EAM (force field) run on Ta2PtAl3 (P3m1) (remark: doubtful: it relaxed to a cell whose proportions differ from the given one's by over 8%) finished: average volume per atom = 16.5 Å^3/atom
r²SCAN run on tetragonal ordered Cs0.5Rb1.5Te (P-4m2) finished: average volume per atom = 54.3 Å^3/atom
r²SCAN run on NiAs-type PtPb finished: average volume per atom = 22.3 Å^3/atom; vs experiment: volume 21.49 Å³/atom (diffraction)
r²SCAN run on CaPdF6 (Fm-3m) finished: average volume per atom = 17.8 Å^3/atom; vs experiment: CaPdF6 (R-3): volume 14.18 Å³/atom (diffraction)
HISS run on monoclinic Mo2WRu3Ni6 (C2/m), -2.4% (001) biaxial strain finished: average volume per atom = 11.8 Å^3/atom
LDA run on ZrTiSe4 (P2/m) finished: average volume per atom = 21.6 Å^3/atom; vs experiment: volume 23.13 Å³/atom (diffraction)
r²SCAN run on YPd2Sn (Fm-3m), at 7.5 GPa finished: average volume per atom = 18.2 Å^3/atom; vs experiment: YPd2Sn (Fm-3m) at ambient pressure: volume 18.81 Å³/atom (diffraction)
r2SCAN+rVV10 run on ZnWF6 (R-3) finished: average volume per atom = 12.4 Å^3/atom
GGA-PBEsol run on orthorhombic PbSi3CGe3 (Amm2) finished: average volume per atom = 18.8 Å^3/atom
HSE run on orthorhombic Ga2BAs3 (Imm2) finished: average volume per atom = 19.4 Å^3/atom
r²SCAN run on PdIn (R-3m) finished: average volume per atom = 17.5 Å^3/atom
Stillinger-Weber (force field) run on Hg2SSe (I-42d) finished: average volume per atom = 26.6 Å^3/atom
LDA run on tetragonal TaNbN (P4/nmm) finished: average volume per atom = 12.7 Å^3/atom
PET-OMat-S (machine-learned potential) run on CdSiP2 (I-42d), +1.2% uniaxial strain along [110] finished: average volume per atom = 21.8 Å^3/atom
HSE run on tetragonal Be2AuGaSe4 (I-42m) finished: average volume per atom = 20.6 Å^3/atom
vdW-DF2 run on tetragonal ordered In0.75Ga0.25Bi (P-4m2) finished: average volume per atom = 42.5 Å^3/atom
HSE run on monoclinic Si4GeC3 (Cm) finished: average volume per atom = 12.8 Å^3/atom
PET-OMAD-S (machine-learned potential) run on SrLi (P4/mmm) finished: average volume per atom = 36.5 Å^3/atom
PBEsol+D3 run on orthorhombic trifluoroarsine (Pna2_1), under 4.5 GPa finished: average volume per atom = 12.0 Å^3/atom
rMS-RPBEl run on tetragonal Ca3PIBr2 (P4/mmm) finished: average volume per atom = 32.3 Å^3/atom
optPBE-vdW run on Ta2WVC4 (Pmm2) finished: average volume per atom = 10.9 Å^3/atom
r²SCAN run on orthorhombic Cu2ZnSiSe2Te2 (Fmm2), uniaxial strain ε = -2% along [001] finished: average volume per atom = 23.7 Å^3/atom
PET-MAD-S 1.6 (machine-learned potential) run on monoclinic ordered Au2Sn0.5Si0.5Bi2 (Pm), +0.75% (001) biaxial strain finished: average volume per atom = 25.8 Å^3/atom
LDA run on cubic SrAl (Pm-3m) finished: average volume per atom = 28.2 Å^3/atom
r²SCAN run on tetragonal ordered Ta0.5Nb0.5W0.5Mo0.5 (I4/mmm), -0.5% (001) biaxial strain finished: average volume per atom = 16.6 Å^3/atom
GGA-PBEsol run on tetragonal Ag2CdSiSe4 (I-42m), uniaxial strain ε = -1% along [001] finished: average volume per atom = 24.9 Å^3/atom
r²SCAN run on delafossite PdCoO2 (R-3m) finished: average volume per atom = 10.2 Å^3/atom
HSE run on SrS (R3m) finished: average volume per atom = 27.7 Å^3/atom; vs experiment: SrS (Fm-3m): volume 27.14 Å³/atom (diffraction)
GGA-PBEsol run on monoclinic Ga3BAsBi3 (Cm) finished: average volume per atom = 26.1 Å^3/atom
TPSS run on tetragonal Ti3Mo2Cu (P4/mmm) finished: average volume per atom = 15.2 Å^3/atom
LDA run on trigonal LaH2I (P-3m1) finished: average volume per atom = 19.5 Å^3/atom
GGA-PBEsol run on orthorhombic ordered Ta1.5Nb2.5Au (Amm2), under 2 GPa finished: average volume per atom = 17.2 Å^3/atom